Simulation summary

* tetragonal O7Sn2Sr3 in I4/mmm, tetragonal: DFT-r2SCAN volume 14.2 Å³/atom; vs experimental value: O7Sn2Sr3 (Cmcm): volume = 14.12 Å³/atom (diffraction)
* monoclinic C6Hf5Zr in C2/m, monoclinic: DFT-r2SCAN volume 12.6 Å³/atom
* rhombohedral CrS32Ti15 in R-3m, rhombohedral: r2SCANh volume 19.5 Å³/atom
* orthorhombic calcium scandium oxide in Pnma, orthorhombic: r2SCAN+rVV10 volume 11.6 Å³/atom; vs experimental value: volume = 11.80 Å³/atom (diffraction)